Simulation summary

Task: estimate the r2SCAN+D3(BJ) result for a (010)-oriented ordered Cd₀.₆Zn₀.₄S surface in Cm (8.1 Å film).
Answer: electron affinity χ 4.01 eV

Q: What does SevenNet-0 (machine-learned potential) give for LiF in Pm-3m?
A: The volume per atom is 8.4 A^3/atom.
When LiF (Fm-3m) is measured, the volume is 8.17 Å³/atom (diffraction).

Task: estimate the vdW-DF-C09 result for a neutral missing W atom (next to 2 Se, 4 Te and 2 W) in ordered W₀.₅Mo₀.₅Se₀.₂₅Te₁.₇₅ in Pm (24-atom cell, from the pure elements) (remark: doubtful: it includes the strain energy of another functional's geometry).
Answer: E_form 1.99 eV

Task: estimate the PBEsol result for a (010)-oriented IrNiGe₂ surface in P2₁/m (5.4 Å film).
Answer: workfunction 4.80 eV

Task: estimate the r2SCAN result for a neutral Cd-on-Cu antisite in Cu₂CdTiS₄ in I4̄2m (32-atom cell) (remark: doubtful: the moment doesn't fit the electron count, so bands are partly filled on this k-mesh).
Answer: total spin moment per cell 0.780 μB and highest spin magnetic moment among all atomic sites 0.171 μB

Q: What does LDA give for a (100)-oriented ordered Ge₀.₅Si₀.₅O₂ surface in P4̄2₁m (4.3 Å film)?
A: The surface energy γ is 1.44 J/m^2.

Task: estimate the SevenNet-l3i5 (machine-learned potential) result for a neutral Si-on-C antisite (site 3 of 3) in Si₂CGe in Cm (36-atom cell, from the pure elements) (remark: doubtful: it relaxed to a cell whose proportions differ from the given one's by over 8%).
Answer: E_form 0.47 eV

Task: estimate the PBEsol result for hexagonal cadmium telluride.
Answer: heat of formation -0.38 eV per atom
Experimentally, CdTe (F-43m) has a formation enthalpy of -24 kcal/mol (300 K).

Q: What does SevenNet-l3i5 (machine-learned potential) give for Ga5AlN6 in Cm?
A: The bulk modulus is 176 GPa.

Q: What does PW91 give for HFeSe₂ in Pnnm (under +0.8% of biaxial strain in the (001) plane (on the ordered crystal's own axes))?
A: The highest spin magnetic moment among all atomic sites is 0.702 μB.

Q: What does revPBE+D3(BJ) give for delafossite silver indium oxide?
A: The volume per atom is 15.0 A^3/atom.
Experiment gives it a volume of 14.63 Å³/atom (diffraction).

Task: estimate the LDA result for Ge2SSe in P21/m.
Answer: harmonic average of the effective mass of holes over crystal directions 0.454 m0